dibismuth tritelluride (Fdd2) by r2SCAN meta-GGA → calculated band gap Eg 0.4 eV [experimental value: Bi2Te3 (tellurobismuthite, R-3m): band gap 0.15 eV]
N2 Ta1 W1 (Imm2) by BEEF-vdW → calculated band gap Eg 0.0 eV
Cd3 S1 Se3 Zn1 (P3m1), +1.5% uniaxial deformation along [1-100] by PBE0-1/3 → calculated band gap Eg 2.8 eV
Ca1 Mg1 P4 Pb2 (C2) by AM05 → calculated band gap Eg 0.5 eV
CsRbMgFeH6 (P3m1) by rSCAN → calculated band gap Eg 1.8 eV
LuOI (P4/nmm), on the lattice of NpOI by HSE06+D3(BJ) → calculated band gap Eg 4.1 eV
Se10 Ti4 Zr1 (P-3m1), lattice parameters set to ZrTi4S10 values by r2SCAN+D3(BJ) → calculated band gap Eg 0.0 eV
Al2 O9 Sr3 Ti1 (P-3m1) by DFT (PBEsol) → calculated band gap Eg 0.0 eV
4Ha-tantalum(IV) selenide, shear strain of +5.4% between the [1-100] and [0001] directions by r2SCAN+D3(BJ) → calculated band gap Eg 0.0 eV [experimental value: unstrained TaSe2 (P63/mmc): band gap 0 eV (a metal, no gap)]
Cs1 Hg1 N3 O6 (R3), under biaxial strain of -4.5% in the (0001) plane by WC → calculated band gap Eg 1.5 eV
As1 Ga6 P5 (R3) by HSE06 hybrid DFT → calculated band gap Eg 2.1 eV
Hf1 S6 Sn1 Zr1 (P3m1) by r2SCAN meta-GGA → calculated band gap Eg 0.0 eV
Ba1 Ca3 Cu2 Rh6 (R3m) by r2SCAN+SOC → calculated band gap Eg 0.0 eV
Ag1 Al5 Ti4 (P4/mmm), +1.6% uniaxial deformation along [001] by HSE06 hybrid DFT → calculated band gap Eg 0.0 eV
Ir1 Ru1 Sr1 (Imma) by DFT-LDA → calculated band gap Eg 0.0 eV
Co3 Mn5 Nb3 Zn1 (P3m1) by AM05 → calculated band gap Eg 0.0 eV